DFT results

sodium trihydrogen selenite (NaH3Se2O6) (space group P21/c)
functional: PBEsol
a: 5.758 Å
lattice parameter b: 4.789 Å
unit-cell parameter c: 11.583 Å
β angle: 118.06 °

calcium metavanadate (CaV2O6) (space group C2/m)
functional: BLYP
remark: it relaxed far from the starting structure
a: 11.006 Å
lattice parameter b: 3.676 Å
unit-cell parameter c: 7.286 Å
β angle: 99.80 °
observed: a = 10.063, b = 3.674, c = 7.04 Å (powder, synchrotron X-ray diffraction, on the paper's own axes)

thallium arsenic selenide (Tl3AsSe3) (space group R3m)
functional: optB86b-vdW
a: 9.938 Å
unit-cell parameter c: 7.112 Å
observed: a = 9.87, c = 7.094 Å (single crystal)

W5B21 (space group P63/m)
functional: AM05
a: 8.953 Å
unit-cell parameter c: 6.289 Å

CaC2-type barium carbide
functional: SCAN
a: 4.367 Å
unit-cell parameter c: 7.230 Å
observed: a = 4.4, c = 7.04 Å (CaC2 type)

cyclohexasulfur (sulfur)
functional: optB88-vdW
a: 10.728 Å
unit-cell parameter c: 4.232 Å
observed: a = 10.818, c = 4.28 Å (rhombohedral S6, hexagonal axes)

A15 triniobium aluminide (space group Pm-3n)
functional: PBE
a: 5.197 Å
observed: a = 5.186 Å (A15, ceramic, sintered)

MnSn2 (space group I4/mcm)
functional: r²SCAN+rVV10
a: 6.689 Å
unit-cell parameter c: 5.535 Å
observed: a = 6.659 Å (CuAl2 (C16) type, X-ray diffraction)

CsCu2I3 (space group Cmcm)
functional: vdW-DF2
a: 11.600 Å
lattice parameter b: 13.979 Å
unit-cell parameter c: 5.865 Å
observed: a = 10.505, b = 13.147, c = 6.072 Å (diffraction, on the paper's own axes)

SmPd2Al3 (space group P6/mmm)
functional: vdW-DF2
a: 5.535 Å
unit-cell parameter c: 4.325 Å
observed: a = 5.413, c = 4.2 Å (diffraction)

goslarite (ZnSO4·7H2O)
functional: optB86b-vdW
a: 6.686 Å
lattice parameter b: 11.826 Å
unit-cell parameter c: 11.972 Å

cubic cesium lead chloride
functional: PBE
a: 5.736 Å
observed: a = 5.61 Å (cubic perovskite)

cubic Laves phase GdPt2
functional: vdW-DF-cx
a: 7.633 Å
observed: a = 7.634 Å (diffraction)

Heusler Rh2CuSn
functional: optB88-vdW
a: 6.214 Å
observed: a = 6.146 Å (Heusler)

V2CAs MAX phase
functional: HSE06+D3
a: 3.037 Å
unit-cell parameter c: 11.014 Å
observed: a = 3.113 Å (powder, X-ray diffraction)

K2AgIn3Se6 (space group C2/c)
functional: RPBE
a: 12.169 Å
lattice parameter b: 12.131 Å
unit-cell parameter c: 22.247 Å
β angle: 98.23 °

sodium bromate (NaBrO3) (space group P213)
functional: r²SCANh
a: 6.654 Å
observed: a = 6.72 Å (G0_1 (NaClO3 type), diffraction)

C54-titanium disilicide
functional: vdW-DF-cx
a: 4.782 Å
lattice parameter b: 8.212 Å
unit-cell parameter c: 8.530 Å
observed: a = 4.8, b = 8.27, c = 8.55 Å (quoted from Rosenkranz and Frommeyer, on the paper's own axes)

orthorhombic europium manganite
functional: optB86b-vdW
a: 5.394 Å
lattice parameter b: 7.619 Å
unit-cell parameter c: 5.388 Å
observed: a = 5.866, b = 7.448, c = 5.34 Å (diffraction, on the paper's own axes)

lanthanum copper oxytelluride (LaCuOTe) (space group P4/nmm)
functional: HSE06
a: 4.174 Å
unit-cell parameter c: 9.430 Å
observed: a = 4.181, c = 9.344 Å

alpha-manganese molybdate
functional: r²SCAN+U
a: 10.531 Å
lattice parameter b: 9.528 Å
unit-cell parameter c: 7.174 Å
β angle: 106.48 °
observed: a = 10.469, b = 9.516, c = 7.143 Å (single crystal, single-crystal X-ray diffraction, on the paper's own axes)

β-ferrous sulfate
functional: LAK
a: 8.740 Å
lattice parameter b: 6.863 Å
unit-cell parameter c: 4.804 Å
observed: a = 8.704, b = 6.801, c = 4.787 Å (293 K, diffraction, on the paper's own axes)

ZnCo2O4 (space group Fd-3m)
functional: vdW-DF2
a: 8.325 Å
observed: a = 8.047 Å (spinel)

δ3-molybdenum mononitride
functional: r²SCANh
a: 5.719 Å
unit-cell parameter c: 5.620 Å
observed: a = 5.725, c = 5.608 Å (hexagonal, N superlattice)